Calculated properties

LDA predicts that UCuSb2 (101) (space group P4/nmm, No. 129) (7.8 Å slab) has a calculated band gap of 0.00 eV.
LDA gives Y2GeMoO8 (space group I-4, No. 82) (remark: doubtful: the cell is unstable against strain in DFT) an elastic constant C11 of 275.8 GPa, an elastic constant C12 of 165.2 GPa, an elastic constant C13 of 102.2 GPa, an elastic constant C33 of 255.3 GPa and an elastic constant C44 of 10.18 GPa.
r2SCAN gives YGaSe2 (11-20) (space group R-3m, No. 166) (10.1 Å slab) a calculated smallest direct gap of 1.079 eV.
optPBE-vdW predicts that C_Si in Mn5Si3-type Ti5Si3 (dopant: C, 5.56%) has a density of states within about 0.4 eV of the Fermi level of 0.752 states/eV per atom.
HSE06 predicts that Cr_Tl^0 in Tl2Cr2PbO8 (space group R-3m, No. 166) (pure-element reservoirs, 26-atom supercell) (remark: doubtful: it includes the strain energy of another functional's geometry) has a defect formation energy of -0.48 eV.
HSE06 predicts that ZnSiO3 (space group Pnc2, No. 30) has a volume of 8.6 Å³/atom. Experiment gives ZnSiO3 (C2/c) a volume of 11.05 Å³/atom (diffraction).
GW (G0W0 from r2SCAN) predicts that ScIn3Cr2O12 (space group Amm2) has an onset of strong absorption (10 per μm) of 4.312 eV, a reflectance at 589 nm of 14.47 %, a refractive index at 589 nm of 2.228, an extinction coefficient at 589 nm of 0.000, a refractive index at 193 nm of 2.290 and an extinction coefficient at 193 nm of 1.216.
r2SCAN predicts that Se_Ir in IrO2 (space group Pa-3, No. 205) (dopant: Se, 25%) (remark: doubtful) has a mean distance from the doped site to its 6 nearest neighbours of 2.049 Å and a change in volume per atom of 2.200 %.